With SevenNet-0+D3(BJ) (machine-learned potential), we obtain for trigonal RbAgSiCl6 in P312 a stiffness matrix element C44 of 8.56 GPa, a Poisson's ratio (Hill) of 0.391, an isotropic aggregate VP of 2.770 km/s, an isotropic aggregate VS of 1.171 km/s and a θD from the mean sound velocity of 129.2 K. With DFT (PBEsol), we obtain for trigonal Hg6STe5 in P3m1 a shear modulus (VRH average) of 12.99 GPa, a Young's modulus (Voigt–Reuss–Hill average) of 35.41 GPa, a stiffness matrix element C11 of 60.27 GPa, a stiffness matrix element C12 of 37.36 GPa, a stiffness matrix element C13 of 29.11 GPa and a stiffness matrix element C33 of 74.94 GPa. Calculations on trigonal AcRuCoO6 in P312 with DFT (PBEsol) yield an E_form of -1.78 eV per atom. Calculations on orthorhombic Ti3Co3RuAl in C2221 with DFT-LDA yield a D(E) averaged from about 0.4 eV below to about 0.4 eV above EF of 0.940 states/eV per atom. In experiments on Ga2PAs (alloy, F-43m), the band gap is 2.0 eV (300 K). Calculations on Ga2PAs in Cm with HISS yield a computed E_gap of 2.35 eV. With r2SCAN meta-GGA, we obtain for orthorhombic La2CdO4 in Cmce an energy at which optical absorption first reaches 10 per micrometre of 4.544 eV, a reflectance (589 nm) of 13.71 %, an index of refraction n for 589 nm light of 2.176, an extinction coefficient κ (λ = 589 nm) of 0.000, an index of refraction n for 193 nm light of 2.318 and an extinction coefficient κ (λ = 193 nm) of 1.322. Measurements on unstrained Na2FeC5N6H4O3 (Pnnm) find a volume of 13.47 Å³/atom (100 K, diffraction). With MS1, we obtain for orthorhombic Na2FeC5N6H4O3 in Pnnm (biaxially strained by -1% in the (001) plane) a volume of 13.6 Å3/atom. Calculations on trigonal lithium hexafluorostannate (Li2SnF6) in P-31m with BLYP yield a volume of 11.8 Å3/atom. Experiment gives unstrained NaFeF3 (Cmcm) a volume of 11.95 Å³/atom (300 K, diffraction). With DFT (PBEsol), we obtain for orthorhombic sodium iron trifluoride (NaFeF3) in Cmcm (-1% [010] uniaxial strain) a volume of 11.4 Å3/atom. With r²SCAN-L, we obtain for tetragonal Ti2CoN2 in I4/mmm (remark: doubtful) a largest local magnetic moment (spin contribution) of 0.745 μB. Calculations on Ag2InF5 in Cmcm (+0.5% biaxial strain in the (010) plane) with SevenNet-0+D3(BJ) (machine-learned potential) yield a volume of 18.1 Å3/atom. Calculations on rhombohedral Hf3Fe4In in R-3m with vdW-DF2 yield a volume of 16.2 Å3/atom. Calculations on SrCu4P3 in P4/mmm with LDA (VWN) yield a D(E) averaged from about 0.2 eV below to about 0.2 eV above EF of 0.285 states/eV per atom. With r²SCAN+SOC, we obtain for AlRuO3 in Pm-3m (remark: doubtful) a D(E) averaged from about 0.2 eV below to about 0.2 eV above EF of 0.720 states/eV per atom. With HSE06+D3, we obtain for carbon dioxide-III (pressurized to 6 GPa) (remark: doubtful: two programs disagree under rVV10) a hole effective mass mh* harmonically averaged over directions of 2.019 m0. With N12-SX, we obtain for As2SSe2 in R-3m a computed direct band gap of 0.906 eV. With DFT-LDA, we obtain for CoB in Pnma (-0.75% biaxial strain in the (100) plane) a D(E) averaged from about 0.2 eV below to about 0.2 eV above EF of 0.246 states/eV per atom. With DFT-LDA, we obtain for trigonal beryllium selenide (BeSe) in P-3m1 an average electron effective mass of 0.48 m0. With r²SCAN+rVV10, we obtain for rhombohedral SrCdS2O8 in R-3 an average electron effective mass of 0.59 m0. With HSE06 hybrid DFT, we obtain for trigonal Cd6S2SeTe3 in P3m1 (+1% [0001] uniaxial strain) a unit-cell parameter a of 4.416 Å, a length of lattice vector c of 22.00 Å, a density of 5.364 g cm⁻³, a mean nearest-neighbour (NN) spacing of 2.658 Å, a distance from selenium to the closest atom in its first coordination shell of 2.666 Å and a distance from Se to its farthest first-shell neighbor of 2.690 Å. Calculations on tetragonal Mg4HfAg5 in P4/mmm with PET-OMat-S (machine-learned potential) yield an E_form of -0.19 eV per atom. Calculations on tetragonal ScNi2InN in P4/mmm with PET-OMat-S (machine-learned potential) yield an E_form of -0.38 eV per atom. With DFT-LDA, we obtain for a 2D sheet of ZrSnSSe3 (uniaxially strained in-plane by +1%, normal to a shortest lattice vector) a computed E_gap of 0.00 eV. Calculations on C2H5NO2 in P21 (at 4 GPa) with r²SCAN+rVV10 yield a ΔH relative to P31 of -0.700 meV atom⁻¹. Calculations on rhombohedral In4Al3NSb6 in R3m with r2SCAN meta-GGA yield an E_form of -0.07 eV per atom. Calculations on rhombohedral Ba2MgN6Si6O6 in R-3 with SevenNet-l3i5 (machine-learned potential) yield a stiffness matrix element C11 of 52.93 GPa, a stiffness matrix element C12 of 17.18 GPa, a stiffness matrix element C13 of 0.63 GPa, a stiffness matrix element C33 of 48.33 GPa and a stiffness matrix element C44 of 10.64 GPa. With MS-B86bl, we obtain for NbWMoS6 in P3m1 (+3% uniaxial strain along [11-20], other dimensions held) a computed E_gap of 0.00 eV. With MS0, we obtain for černýite (copper cadmium tin sulphide) (+1% [100] uniaxial strain) an energy difference ΔE with respect to the unstrained lattice of 0.229 meV atom⁻¹ and an axial stress under uniaxial loading (tensile positive) of 0.565 GPa. Calculations on hexagonal PbGeTeO6 in P-6c2 (using the BaGeTeO6 cell parameters) with HSE06 hybrid DFT yield a computed E_gap of 3.88 eV. With r2SCAN meta-GGA, we obtain for rhombohedral NiGeO3 in R-3 (R-3 chemical order, 62% hetero-pairs) (remark: not the ground state) a total magnetic moment per atom of 0.40 μ_B/atom. With DFT (PBEsol), we obtain for ThCr2Si2-type BaPd2As2 in I4/mmm a volume of 20.6 Å3/atom. Calculations on rhombohedral Sn4SiGe3 in R3m (+0.75% [0001] uniaxial strain) with HLE17 yield a D(E) averaged from about 0.2 eV below to about 0.2 eV above EF of 0.103 states/eV per atom.